DFT results

We ran HSE06 hybrid DFT on tetragonal ordered Mg0.5Zn0.5O [I41/amd] (uniaxial strain ε = -2.4% along [001]) and found that its calculated E_g^dir is 4.973 eV. In experiments on Mg0.5Zn0.5O (alloy, P63mc), the band gap is 4.5 eV (film).
When orthorhombic Al3AsSb2 [Imm2] is calculated with CAM-B3LYP, the calculated E_g^dir is 4.531 eV.